Computed values

Mg6IrIn2 (space group Immm, orthorhombic) by r2SCAN → average volume per atom 21.4 Å^3/atom
V2NiPt3 (space group Pmm2, orthorhombic) by r2SCAN → average volume per atom 13.7 Å^3/atom
Ca2Pt3AgGa4 (space group P-4m2) by r2SCAN → average volume per atom 19.1 Å^3/atom
La2RuCu (space group Amm2) by r2SCAN → average volume per atom 23.8 Å^3/atom
CsLiMoO4 (space group P63) by r2SCAN → average volume per atom 19.3 Å^3/atom
BaAg2SiTeS3 (space group P1, triclinic) by r2SCAN+rVV10 → average volume per atom 24.8 Å^3/atom
C12H34Cl2N2O2 (space group P-1) by r2SCAN+rVV10 → average volume per atom 8.2 Å^3/atom
KLiTlI3 (space group P21/m, monoclinic) by r2SCAN+rVV10 → average volume per atom 41.0 Å^3/atom
Sr2Ag6GaAl (space group C2/m) by r2SCAN → average volume per atom 23.8 Å^3/atom
Sr4Fe4O11 (space group Pnnm, orthorhombic) by r2SCAN+U → average volume per atom 12.3 Å^3/atom; vs experimental value: Sr4Fe4O11 (Cmmm): volume 12.17 Å³/atom (diffraction)
PtAu4 (space group I4/m, tetragonal) by r2SCAN → average volume per atom 17.0 Å^3/atom
MgPd6Pt (space group Fm-3m, cubic) by r2SCAN → average volume per atom 15.0 Å^3/atom
CaAu3Ga3 (space group P21/m) by r2SCAN → average volume per atom 19.2 Å^3/atom
MgPt2O6 (space group P-31m, trigonal) by r2SCAN → average volume per atom 11.0 Å^3/atom
Cu2NiS3 (space group Imm2, orthorhombic) by r2SCAN → average volume per atom 16.9 Å^3/atom
Li2TaSbO6 (space group R3, rhombohedral) by r2SCAN → average volume per atom 10.4 Å^3/atom
Ni8P (space group I4/mmm) by r2SCAN → average volume per atom 10.4 Å^3/atom
Ca7In2Ga (space group C2/c, monoclinic) by r2SCAN → average volume per atom 33.2 Å^3/atom
Rb2Ca(CO3)2 (space group R-3m) by r2SCAN → average volume per atom 14.7 Å^3/atom
BaGd2Te4 (space group Pnma, orthorhombic) by r2SCAN+rVV10 → average volume per atom 35.9 Å^3/atom; vs experimental value: volume 35.64 Å³/atom (diffraction)
Y3PtGa3 (space group C2/m) by r2SCAN → average volume per atom 22.1 Å^3/atom
ZrNi4Ge2 (space group P42/mnm, tetragonal) by r2SCAN → average volume per atom 13.2 Å^3/atom
CsNiH3 (space group P63/mmc, hexagonal) by r2SCAN → average volume per atom 15.5 Å^3/atom
Y6Si2BiSe3 (space group C2/m, monoclinic) by r2SCAN+rVV10 → average volume per atom 25.6 Å^3/atom
MoMnCo (space group Imma, orthorhombic) by r2SCAN → average volume per atom 12.5 Å^3/atom
Ba6RhAu2 (space group Pnnm) by r2SCAN → average volume per atom 46.8 Å^3/atom
Mn8O13F3 (space group P1) by r2SCAN+U → average volume per atom 9.8 Å^3/atom
Rb2UCl5 (space group Pnma, orthorhombic) by r2SCAN+U → average volume per atom 30.6 Å^3/atom
LiSc5S8 (space group F-43m) by r2SCAN → average volume per atom 21.7 Å^3/atom
Na3Y3PaSe8 (space group R-3m) by r2SCAN+rVV10 → average volume per atom 27.0 Å^3/atom
SrHgAl2Br8 (space group R-3) by r2SCAN+rVV10 → average volume per atom 33.0 Å^3/atom
BaCo10As6 (space group Pnma, orthorhombic) by r2SCAN → average volume per atom 14.7 Å^3/atom; vs experimental value: volume 14.82 Å³/atom (diffraction)